Task: estimate the DFT-PBEsol result for Co substituting for Al (6-fold site) in Nb6Al7 (R-3m) (1 in 28).
Answer: density of states within about 0.4 eV of the Fermi level 0.576 states/eV per atom

Task: estimate the DFT (r2SCAN) result for substitutional Mn on the Sc site (site 2 of 5) in Al3 Fe1 Sc12 (P4/mmm) (1 out of 24).
Answer: density of states within about 0.4 eV of the Fermi level 1.001 states/eV per atom and largest spin moment on one atom 4.180 μB

Q: What does DFT-PBEsol give for As1 S4 Se1 Zr4 (Cm)?
A: The density of states within about 0.4 eV of the Fermi level is 0.402 states/eV per atom and the energy of mixing from Zr4AsSe5 and Zr4AsS5 in the C2/m structure is -7.472 meV/atom.

Q: What does DFT-PBEsol give for PuBi (Fm-3m) (remark: not the ground state)?
A: The density of states within about 0.4 eV of the Fermi level is 3.832 states/eV per atom, the spin polarisation near the Fermi level is 92.45 % and the largest spin moment on one atom is 4.944 μB.
Measurements on PuBi (Fm-3m) find an ordered moment of 0.5 μB (for Pu).

Q: What does optB88-vdW give for a neutral missing Cu atom (8-fold site) in Cu2 Ga2 Ni1 Pd1 Zr2 (P-4m2) (32-atom supercell)?
A: The density of states within about 0.4 eV of the Fermi level is 0.465 states/eV per atom.

Q: What does hybrid DFT (HSE06) give for Pt substituting for Ni (4-fold site) in Ni5B3 (Fmmm) (1 in 20)?
A: The density of states within about 0.4 eV of the Fermi level is 0.315 states/eV per atom.

Task: estimate the DFT (LDA) result for substitutional La on the Sr site in Au4 Ge3 Sb1 Sr2 (C222) (1 out of 6).
Answer: density of states within about 0.4 eV of the Fermi level 0.381 states/eV per atom

Task: estimate the r2SCAN+SOC result for a neutral Ga vacancy (10-fold site) in Mg6Ga5N (R-3c) (24-atom cell).
Answer: density of states within about 0.4 eV of the Fermi level 0.213 states/eV per atom

Q: What does DFT (LDA) give for Au1 Cu1 Ni8 (C2/m)?
A: The density of states within about 0.4 eV of the Fermi level is 1.513 states/eV per atom, the spin polarisation near the Fermi level is -56.23 % and the largest spin moment on one atom is 0.606 μB.

Q: What does DFT (r2SCAN) give for Nb3 Rh1 (Pm-3n)?
A: The density of states within about 0.4 eV of the Fermi level is 0.818 states/eV per atom.

Task: estimate the DFT (r2SCAN) result for a neutral H interstitial in Cr4SbSe8 (R-3m) (26-atom cell).
Answer: density of states within about 0.4 eV of the Fermi level 0.292 states/eV per atom, spin polarisation near the Fermi level 77.45 %, net spin moment of the cell 23.07 μB and largest spin moment on one atom 3.237 μB

Q: What does LAK give for a neutral Ta-on-Si antisite in C4 Nb2 Si1 Ta1 (P3m1) (32-atom supercell)?
A: The density of states within about 0.4 eV of the Fermi level is 0.356 states/eV per atom.

Task: estimate the SOGGA result for Co2 Sc5 (C2/c).
Answer: density of states within about 0.4 eV of the Fermi level 1.144 states/eV per atom

Q: What does HISS give for a neutral missing vanadium atom (next to 2 S, 2 Se and 8 V) in S2 Se2 V5 (C2/m) (27-atom supercell)?
A: The density of states within about 0.4 eV of the Fermi level is 0.369 states/eV per atom.

Q: What does DFT-PBEsol give for Al3 Au8 (R-3c)?
A: The density of states within about 0.4 eV of the Fermi level is 0.192 states/eV per atom.

Task: estimate the DFT-PBEsol result for substitutional F on the C site (next to 6 Ta) in C7 Ta3 Ti2 V2 (R-3m) (doped with 4.76% fluorine).
Answer: density of states within about 0.4 eV of the Fermi level 0.332 states/eV per atom

Q: What does DFT-PBEsol give for ordered W0.8Mo0.2C (P-6m2)?
A: The density of states within about 0.4 eV of the Fermi level is 0.176 states/eV per atom.

Q: What does DFT-PBEsol give for substitutional W on the vanadium site in Ag1 Ga1 V1 (P4/nmm) (1 out of 8)?
A: The density of states within about 0.4 eV of the Fermi level is 0.469 states/eV per atom.

Task: estimate the HSE12s result for substitutional Li on the Mg site in As4 La2 Mg1 Pd3 (P-4m2) (1 out of 4).
Answer: density of states within about 0.4 eV of the Fermi level 0.278 states/eV per atom

Q: What does hybrid DFT (HSE06) give for a neutral missing Mo atom in ordered W0.625Mo0.375 (R32) (32-atom supercell)?
A: The density of states within about 0.4 eV of the Fermi level is 0.411 states/eV per atom.

Q: What does DFT-PBEsol give for Se substituting for N (site 1 of 6) in HfZr4TiN6 (P3m1) (1 in 18)?
A: The density of states within about 0.4 eV of the Fermi level is 0.345 states/eV per atom.

Q: What does DFT (r2SCAN) give for Au11 Cu1 Si2 (Cm) (pair in the far arrangement)?
A: The density of states within about 0.4 eV of the Fermi level is 0.301 states/eV per atom and the interaction energy of the pair (negative for attraction) is 0.057 eV.

Task: estimate the DFT (r2SCAN) result for a neutral Cu-on-Zn antisite in Cu3 Zn1 (C2/m) (32-atom supercell).
Answer: density of states within about 0.4 eV of the Fermi level 0.261 states/eV per atom

Task: estimate the hybrid DFT (HSE06) result for C1 Si5 (P2/m).
Answer: density of states within about 0.4 eV of the Fermi level 0.052 states/eV per atom